Simulation summary

Q: What does r2SCAN+rVV10 give for AlB<sub>5</sub>N<sub>3</sub>P<sub>3</sub> in Amm2?
A: The heat of formation is -0.20 eV atom⁻¹.

Q: What does DFT-PBE give for AlB<sub>3</sub>N<sub>4</sub> in P-4m2 (-3% biaxial strain parallel to (110))?
A: The hole eff. mass (directional harmonic avg.) is 0.805 m0, the E<sub>strained</sub> − E<sub>unstrained</sub> is 28.09 meV/atom and the average in-plane stress (tensile positive) is -21.43 GPa.

Q: What does SevenNet-0 (machine-learned potential) give for AuScO3 in C2/c (remark: without LO-TO splitting)?
A: The highest-frequency Γ mode without LO–TO splitting is 594 cm⁻¹.

Q: What does MACE-MPA-0 (machine-learned potential) give for BaCaTi2O6 in Fm-3m?
A: The compression modulus is 179 GPa.

Q: What does DFT-PBE give for ZrNbN<sub>2</sub> in I4<sub>1</sub>/amd?
A: The average DOS within approximately ±0.2 eV of the Fermi level is 0.452 states/eV per atom.

Task: estimate the Stillinger-Weber (force field) result for a 2D sheet of WSeTe (under an in-plane biaxial strain of +1.6%).
Answer: E<sub>strained</sub> − E<sub>unstrained</sub> 6.606 meV/atom and average in-plane stress σ<sub>2D</sub> (+ tensile, − compressive) 1.900 N/m

Q: What does PBE+D3(BJ) give for Mo3SnS4Se4 in Pmm2 (-2.25% biaxial strain in the (010) plane) (remark: doubtful)?
A: The average DOS within approximately ±0.4 eV of the Fermi level is 0.245 states/eV per atom and the E<sub>strained</sub> − E<sub>unstrained</sub> is 10.85 meV/atom.

Q: What does MACE-MPA-0 (machine-learned potential) give for MnFe<sub>5</sub>Se<sub>6</sub> in P-3m1 (-1.2% biaxial strain parallel to (0001))?
A: The volume is 16.1 A^3/atom.

Q: What does DFT-PBE give for Cd<sub>3</sub>S<sub>2</sub>Se in P3m1?
A: The calculated minimum direct band gap is 0.632 eV.

Q: What does DFT (r2SCAN) give for LaSc3O6 in P3m1 (remark: doubtful: it includes the strain energy of another functional's geometry)?
A: The heat of formation is -3.65 eV atom⁻¹.

Task: estimate the DFT-PBE result for RuCo<sub>3</sub>Si<sub>4</sub> in R3.
Answer: total magnetic moment per atom 0.11 μB/atom

Task: estimate the DFT-PBE result for MnPtSb in F-43m.
Answer: volume 20.1 A^3/atom
Experiment gives it a volume of 19.86 Å³/atom (diffraction).

Q: What does DFT-PBEsol give for NbV<sub>4</sub>Si<sub>3</sub> in I4/mcm?
A: The heat of formation is -0.57 eV atom⁻¹.

Q: What does DFT (r2SCAN) give for hexagonal diamond elemental silicon (+3.6% biaxial (0001) strain at constant perpendicular cell length)?
A: The lowest zone-center optical phonon frequency (negative if imaginary) is 113.2 cm⁻¹.

Q: What does rev-vdW-DF2 give for Ga<sub>2</sub>InB<sub>3</sub>As<sub>6</sub> in P3m1?
A: The volume is 17.4 A^3/atom.

Q: What does DFT (r2SCAN) give for Y<sub>2</sub>InGaS<sub>6</sub> in P-6m2 (at 3 gigapascals)?
A: The dilatation ΔV/V is -3.515 %.